Calculated properties

Within a Pourbaix diagram (r2SCAN, with tabulated energies of ions and oxides), PbIn8O8 [Fm-3m] (pH: 7) is found to have a Gibbs free energy relative to the stable Pourbaix phases at 1.23 V and pH 7 of 1.06 eV atom⁻¹, a dissolved plus gaseous atom fraction on an O- and H-free basis (pH = 7, E = 1.23 V) of 0.00 % and a volume of oxygen-bearing solid decomposition products relative to the original volume at 1.23 V and pH 7 of 1.8.
Within a Pourbaix diagram (r2SCAN, with tabulated energies of ions and oxides), K8TaMo7O24 [Pm-3m] (pH: 7) is found to have a Gibbs free energy relative to the stable Pourbaix phases at 1.23 V and pH 7 of 0.28 eV atom⁻¹, a dissolved plus gaseous atom fraction on an O- and H-free basis (pH = 7, E = 1.23 V) of 94 % and a volume of oxygen-bearing solid decomposition products relative to the original volume at 1.23 V and pH 7 of 0.1.